crystal	space group	system	experimental value	theory	result
NbVS4	Pm	-	-	r²SCAN+rVV10	largest site-resolved magnetic moment 1.13 μB; magnetization 0.00 T; ferromagnetic stabilization energy relative to the lowest competing magnetic order -12 meV per magnetic atom
L10 FeNi	P4/mmm	transition: Curie	Fe0.5Ni0.5 (alloy, γ (disordered fcc), Fm-3m): Curie temperature 790 K	PBE force theorem, Monte Carlo	Curie temperature from the magnetic force theorem 1297 K
yttrium palladium germanide (YPdGe)	No. 44	-	-	DFT (r2SCAN)	total magnetic moment per atom 0.00 μB/atom
yttrium aluminum tungsten oxide (YAlWO6)	No. 149	-	-	DFT (r2SCAN)	total magnetic moment per atom 0.00 μB/atom
FeGeP	No. 31	-	-	DFT (r2SCAN)	mass density 6.29 g/cc; energy above the convex hull of competing phases 261 meV atom⁻¹; E_coh 4.02 eV/atom; total density of states (TDOS) at E_F 0.34 per eV per atom
HfTi3Ge	I4/mmm	-	-	DFT (PBE)	total magnetic moment per atom 0.00 μB/atom
Li2NbSe2Br	No. 194	-	-	HSE06+D3	total magnetic moment per atom 0.00 μB/atom
chromium oxide (Cr3O8)	No. 14	-	-	r²SCAN+U	E_form -1.65 eV/atom
potassium zinc phosphide (KZnP)	No. 194	-	volume 24.48 Å³/atom (diffraction)	LAK	cell volume per atom 24.6 Å3/atom
EuAlSi	P-6m2	-	-	DFT (r2SCAN)	mass density 5.02 g/cc; energy above the convex hull of competing phases -38 meV atom⁻¹; E_coh 4.04 eV/atom; total density of states (TDOS) at E_F 0.52 per eV per atom
potassium telluride (K2Te3)	No. 74	-	-	r²SCAN+rVV10	total magnetic moment per atom 0.00 μB/atom
potassium copper antimonide (KCu4Sb2)	No. 166	-	-	DFT (r2SCAN)	E_form -0.17 eV/atom